Simulation summary

Compound; Symmetry; Case; lab value; Functional; Remark; Result
Al₂PSb; R3̄m; -; -; r²SCAN; -; "cell length a 3.706 Å; unit-cell edge length c 19.72 Å; ρ 4.389 g/cc; avg. NN distance r_NN 2.625 Å; average nearest-neighbor distance around Sb (CN = 6) 2.869 Å"
Y₂NiRh; Pmmn; 2 + 2 superlattice; -; GGA-PBEsol; -; "density of states N(E) averaged over approximately E_F ± 0.4 eV 0.507 states/eV per atom; modulus of rigidity (Hill average) 31.03 GPa; aggregate Young's modulus Y (VRH) 83.53 GPa; Poisson's ratio from the Hill-averaged bulk and shear moduli 0.346; aggregate compressional wave velocity V_P 4.429 km/s; S-wave velocity of the polycrystalline material 2.150 km/s"
Ir₂SnPb; P6̄m2; -; -; HSE; -; calculated band-gap energy 0.00 eV
Ti6AlSn; P-6m2; 1 + 1 superlattice; -; r²SCAN; -; enthalpy of formation -0.31 eV atom⁻¹
ZrMoMgC; P6₃mc; -; -; AM05; doubtful: it includes the strain energy of another functional's geometry; enthalpy of formation -0.26 eV atom⁻¹
Ti6O; P-31m; -; -; HSE; -; calculated band-gap energy 0.00 eV
Tb₂CuInC; P4/mmm; -; -; GGA-PBEsol; -; enthalpy of formation -0.26 eV atom⁻¹
La₂Ni₂Sn₂SiGe; Amm2; 1 + 1 superlattice; -; revTPSS; -; density of states N(E) averaged over approximately E_F ± 0.4 eV 0.415 states/eV per atom
LaYAs₂Te₂; P2₁/m; 2 + 2 superlattice; -; GGA-PBEsol; -; cell volume per atom 26.0 A^3/atom
LaYScGaC; Pmmm; 3 + 3 superlattice; -; r²SCAN; -; cell volume per atom 22.9 A^3/atom
TiPtPdAu; I4̄m2; -; -; LDA; -; density of states N(E) averaged over approximately E_F ± 0.4 eV 0.477 states/eV per atom
A15 Mo₃Ge; -; -; formation enthalpy = -21 kJ/mol; HSE; -; enthalpy of formation -0.17 eV atom⁻¹
Sr₂Pt₄SnGeSi₂; P4̄m2; 1 + 1 superlattice; -; GGA-PBEsol; -; enthalpy of formation -0.87 eV atom⁻¹
HfZrGa₂Sn₄; Cmmm; 1 + 1 superlattice; -; r²SCAN; doubtful: differences from other cells or methods may come from unequal k-meshes, smearings or other settings; density of states N(E) averaged over approximately E_F ± 0.4 eV 0.565 states/eV per atom
YbPdPtPb; P4/mmm; 1 + 1 superlattice; -; GGA-PBEsol; -; "modulus of rigidity (Hill average) 34.62 GPa; aggregate Young's modulus Y (VRH) 93.13 GPa; elastic stiffness constant C11 142.1 GPa; elastic stiffness constant C12 87.10 GPa; elastic stiffness constant C13 76.53 GPa; elastic stiffness constant C33 137.5 GPa"
1T-NbS₂; P3̄m1; -; NbS2 (phase not stated): formation enthalpy = -356 kJ/mol, or -1.23 eV/atom (298.15 K); HSE06+D3(BJ); -; enthalpy of formation -1.22 eV atom⁻¹
MgCdY₆Al₄; P4/mmm; 1 + 1 superlattice; -; GGA-PBEsol; -; cell volume per atom 23.7 A^3/atom
MgZnSi; P4₂/mmc; 1 + 1 superlattice; -; GGA-PBEsol; -; "ρ 3.486 g/cc; avg. NN distance r_NN 2.632 Å; cell length a 4.252 Å; unit-cell edge length c 6.207 Å; average nearest-neighbor distance around Mg (CN = 4) 2.632 Å; average nearest-neighbor distance around Zn (CN = 4) 2.632 Å"
ScCoZn; Imma; -; -; r²SCAN; -; "cell length a 5.012 Å; length of lattice vector b 5.168 Å; unit-cell edge length c 6.770 Å; ρ 6.413 g/cc; avg. NN distance r_NN 2.571 Å; average nearest-neighbor distance around Co (CN = 12) 2.706 Å"
wurtzite GaAs; P63mc; -; GaAs (F-43m): volume = 22.59 Å³/atom (diffraction); GGA-PBEsol; -; cell volume per atom 22.6 A^3/atom
Pb₃SnO; Pm3̄m; -; -; r²SCAN; -; density of states N(E) averaged over approximately E_F ± 0.4 eV 0.288 states/eV per atom
CaCuAuSn2; P2/m; 1 + 1 superlattice; -; LDA; -; density of states N(E) averaged over approximately E_F ± 0.4 eV 0.383 states/eV per atom
Ti2Ta2NbWCo2; P-4m2; 1 + 1 superlattice; -; r²SCAN; -; enthalpy of formation -0.05 eV atom⁻¹
NaLaNiCuAs2; P3m1; 1 + 1 superlattice; -; GGA-PBEsol; -; "density of states N(E) averaged over approximately E_F ± 0.4 eV 0.548 states/eV per atom; modulus of rigidity (Hill average) 33.00 GPa; aggregate Young's modulus Y (VRH) 82.59 GPa; highest Γ-point phonon frequency of the simulation cell 247.2 cm^-1; Poisson's ratio from the Hill-averaged bulk and shear moduli 0.251; aggregate compressional wave velocity V_P 4.050 km/s"
YAgO2; P63/mmc; -; -; MACE-MPA-0 (machine-learned potential); -; cell volume per atom 17.2 A^3/atom
Mg₂PtCu₃; R3̄m; -; -; GGA-PBEsol; -; cell volume per atom 14.5 A^3/atom
In₂Se₂TeS; C2/m; 2 + 2 superlattice; -; GGA-PBEsol; -; enthalpy of formation -0.33 eV atom⁻¹
MoAs₂; P6₃/mmc; -; MoAs2 (C2): volume = 16.77 Å³/atom (diffraction); MACE-MPA-0 (machine-learned potential); doubtful: it relaxed to a cell whose proportions differ from the given one's by over 8%; cell volume per atom 18.7 A^3/atom
Nb2Ta2AlGa; P-3m1; 2 + 2 superlattice; -; vdW-DF-cx; -; density of states N(E) averaged over approximately E_F ± 0.4 eV 0.730 states/eV per atom
Hf2RuRh; P4/mmm; 2 + 2 superlattice; -; MS-PBEl; -; density of states N(E) averaged over approximately E_F ± 0.4 eV 0.653 states/eV per atom
FeNiAu₂; P4mm; -; -; GGA-PBEsol; -; enthalpy of formation 0.06 eV atom⁻¹
Pb₂CdSe₃; Immm; -; -; GGA-PBEsol; -; enthalpy of formation -0.50 eV atom⁻¹